DFT results

At the r2SCAN+rVV10 level, Ga2MgI4 (#12) shows a magnetization M of 0.00 Bohr magnetons per atom. According to PET-OMAD, anharmonic (SCPH) (on a structure that the potential relaxed and DFT didn't), Cd4NaP3 (#166) (temperature: 300) has a lowest static phonon frequency in the supercell at room temperature (SCPH, machine-learned potential) of -15 cm^-1, a static frequency of the softest cell-doubling mode at room temperature (SCPH, machine-learned potential) of 12 cm^-1, a static frequency of the lowest Γ-point optical phonon, if polar, at room temperature from SCPH with a machine-learned potential of 40 cm^-1, an anharmonicity metric σ_A (MLFF-based SCPH, T = 300 K) of 0.37 and an onset temperature of phonon stability (SCPH, ML potential) of 1230 K. According to r2SCAN+rVV10, SnLiP (#166) has a magnetization M of 0.00 Bohr magnetons per atom. According to r2SCAN, AlZnAg (#164) has a D_calc of 7.02 g cm⁻³, an E_compound − E_competing phases of 41 meV per atom, a cohesive energy of 2.64 eV per atom and a density of states at the Fermi energy of 0.26 per eV per atom. According to r2SCAN, ScMg3Pt4 (Im-3m) has a flat-surface solar absorptance of 25 %, a plasmonic figure of merit −ε′/ε″ at 633 nm of 1.42, a R(633 nm) of 77 %, a visible light transmittance of a film 10 nm thick of 36 %, a reflectance difference between polarizations at 633 nm of 0 points and a plasma frequency anisotropy ω_p,mid/ω_p,max along the principal axes of 1. According to r2SCAN, MgCoSb (F-43m) has an E_f of -0.11 eV per atom. According to HSE06, Pb2LiRbTe3 (#160) has a calculated band-gap energy of 1.93 eV. At the r2SCAN+U level, FeNaO2 (#227) shows a minimum splitting between the top two valence bands near the VBM of 0.01 eV, a hole effective mass in the lightest direction of 2.68 mₑ, an effective hole mass m_h* along the direction of largest mass of 2.68 mₑ, a vertical energy spacing from the valence band edge to the next band below of 0.19 eV, an energy separation between the CBM and the opposite-spin conduction band edge of 0.00 eV and an energy separation between the VBM and the opposite-spin valence band edge of 0.00 eV. As measured, SnTiO3 (R-3) has a band gap of 1.82 eV (powder, diffuse reflectance). At the r2SCAN+rVV10 level, tetragonal perovskite SnTiO3 shows a calculated band-gap energy of 1.15 eV. At the r2SCAN+rVV10 level, Bi4O7 (#2) shows a magnetization M of 0.00 Bohr magnetons per atom. At the r2SCAN level, ordered LiI0.4Br0.6 (#36) shows an electronic part of the relative permittivity (ε_el) of 2.85. At the r2SCAN level, AlSrNaH6 (#156) shows a D_calc of 2.48 g cm⁻³ and a cohesive energy of 2.66 eV per atom. According to an independent-particle absorption spectrum (r2SCAN, shifted to HSE06's gap), Ca2SbN3 (#12) has an electronic contribution to the relative permittivity at the independent-particle level of 6.23, a variation of the optical absorption onset with polarisation of 0.13 eV and a calculated blueshift of the optical absorption onset from the electronic band gap of 0.09 eV. According to r2SCAN+rVV10, SnZnRh2Mg4 (#115) has an E_f of -0.32 eV per atom. According to PBE, ThRuAu (P4/nmm) has a D_calc of 14.08 g cm⁻³, an E_compound − E_competing phases of 95 meV per atom, a cohesive energy of 5.81 eV per atom and a density of states at the Fermi energy of 0.67 per eV per atom. At the HSE06 level, GaFeK2Te4 (#121) shows a calculated band-gap energy of 1.66 eV. At the r2SCAN+rVV10 level, BeCdSi2As4 (I-4) (remark: without LO-TO splitting) shows a highest phonon wavenumber at q = 0 (without LO–TO splitting) of 478 cm^-1. As measured, CdTe (F-43m) has an electron mass of 0.11 m_e (density-of-states). According to r2SCAN, CdTe has a m_e* of 0.10 mₑ. According to HSE06, SnCd2O4 (#55) has a magnetization M of 0.00 Bohr magnetons per atom. According to HSE06, W2NbCsO9 (#35) (remark: without LO-TO splitting) has a highest phonon wavenumber at q = 0 (without LO–TO splitting) of 977 cm^-1. According to r2SCAN+rVV10, KBaPS4 (Pnma) has a magnetization M of 0.00 Bohr magnetons per atom. According to r2SCAN, Na3Sm2B3O9 (#46) has a hydrostatic charge constant (d_h) of 2.5 pC/N, an algebraically smallest principal piezoelectric strain constant under a polar-axis field of -1.8 pC/N, a maximum shear piezoelectric coefficient of 35.8 pC/N and a maximum thickness-shear mode (TSM) coupling k² of 19.1 %. According to AMSET (r2SCAN's bands fitted to HSE06's, with spin-orbit coupling), ordered Hg0.2Zn0.8Te (#44) (temperature: 300, bands: hse06, carriers: electrons, doping: 19) has an AMSET-calculated electron mobility μ_e at room temperature of 569 cm²/Vs, an electron drift mobility along the second-best axis at room temperature from AMSET of 558 cm²/Vs, a polar optical phonon (POP) fraction of intrinsic electron scattering at room temperature of 98 %, a polar optical phonon scattering rate of electrons in the pure crystal at room temperature of 27.4 per ps, a μ_n from AMSET at room temperature and 10¹⁹ electrons/cm³ of 629 cm²/Vs and an n-type electrical conductivity from AMSET at a carrier density of 10¹⁹ cm⁻³ and T = 300 K of 1008 S/cm. Experiment gives Li3N (P6/mmm) a band gap of 2.2 eV (300 K). At the HSE06 level, alpha-Li3N shows a calculated band-gap energy of 2.00 eV.